Formula	Symmetry	lab value	Theory	Remark	V/N [Å³/atom]
orthorhombic AuBa2Cu5Pt4	Cmmm	-	PET-OMAD-S (machine-learned potential)	-	17.9
hexagonal Ga3Ir2RhZr3	P-62m	-	r2SCAN	-	17.1
tetragonal Ag2AlTi	P4/mmm	-	MACE-MPA-0 (machine-learned potential)	-	16.8
monoclinic ordered BaTe0.75Se0.25S	Cm	-	r²SCAN+D3(BJ)	-	32.6
hexagonal AlPd6Sn2	P-62m	-	SevenNet-0 (machine-learned potential)	doubtful: it relaxed to a cell whose proportions differ from the given one's by over 8%	16.5
orthorhombic PdSi	-	volume = 14.65 Å³/atom (diffraction)	PBEsol	-	14.5
tetragonal AgCo2Zr3	P4/mmm	-	LDA	-	16.3
trigonal I6MnSbTl	P312	-	PBEsol	-	40.2
gudmundite (FeSSb)	-	volume = 16.63 Å³/atom (diffraction)	PBEsol	-	16.0
cubic O2Po	Fm-3m	volume = 15.33 Å³/atom (diffraction)	PBEsol	-	13.5
Co3CuSn6	P3m1	-	PBEsol	-	18.5
triclinic CGe4Si4Sn	P1	-	PBE0	-	19.9